First-principles data

With PBEsol, we obtain for the (110) face of SrPd2BiP (I4mm) (t_film = 6.6 Å) a surface energy of 0.7 J/m^2.

With PW91, we obtain for the (10-10) face of wurtzite zinc telluride (P63mc) (t_film = 3.8 Å) a theoretical E_g^dir of 2.078 eV. When ZnTe (P63mc) is measured, the band gap is 2.3 eV (nanostructure, micro-photoluminescence of single nanowires at room temperature).